MACE-MPA-0 (machine-learned potential) gives strontium lutetium oxide in Fd-3m, no. 227 a volume of 15.9 Å³/atom. DFT (PBEsol) gives InAl2NAs2 in P3m1, no. 156 (+3% isotropic strain within the (0001) plane) a volume of 20.9 Å³/atom. PET-MAD-S 1.6 (machine-learned potential) gives Ag2CdGeSe2Te2 in Fmm2, no. 42 a volume of 29.3 Å³/atom. vdW-DF3-opt1 predicts that InBiTa2O8 in P-1, no. 2 has a volume of 12.7 Å³/atom. SevenNet-0 (machine-learned potential) predicts that magnesium peroxide in Pa-3, no. 205 (-4.5% isotropic strain within the (001) plane) has a volume of 9.3 Å³/atom. DFT (PBEsol) predicts that Na6O2S in P-31m, no. 162 has a volume of 20.2 Å³/atom. HSE12s+SOC gives K2PtS2 in Immm, no. 71 a volume of 24.3 Å³/atom. Experiment gives it a volume of 23.82 Å³/atom (diffraction). PET-OMAD-S (machine-learned potential) gives BeZn3S2Se2 in Amm2, no. 38 a volume of 19.4 Å³/atom. HSE06 hybrid DFT predicts that MgCdS2 in R-3m has a volume of 24.4 Å³/atom. AM05 gives ordered PbSbO2I0.5Br0.5 in Pm, no. 6 a volume of 23.4 Å³/atom. r2SCAN meta-GGA gives BaCuSnSb in Cmcm, no. 63 a volume of 27.5 Å³/atom. r2SCAN meta-GGA gives Mg3MoP4 in Pmn21, no. 31 (under uniaxial strain of +1% in the [100] direction) a volume of 23.7 Å³/atom. optPBE-vdW gives Zn6HfO8 in Fm-3m, no. 225 a volume of 11.2 Å³/atom. r2SCAN meta-GGA gives lithium indium telluride in P-3m1, no. 164 (at 2 gigapascals) a volume of 26.0 Å³/atom. DFT-LDA gives La2Ge2S in R-3m, no. 166 a volume of 23.3 Å³/atom. PET-MAD-S 1.6 (machine-learned potential) predicts that ScGe in Cmcm (+0.8% biaxial strain in the (001) plane) has a volume of 19.3 Å³/atom.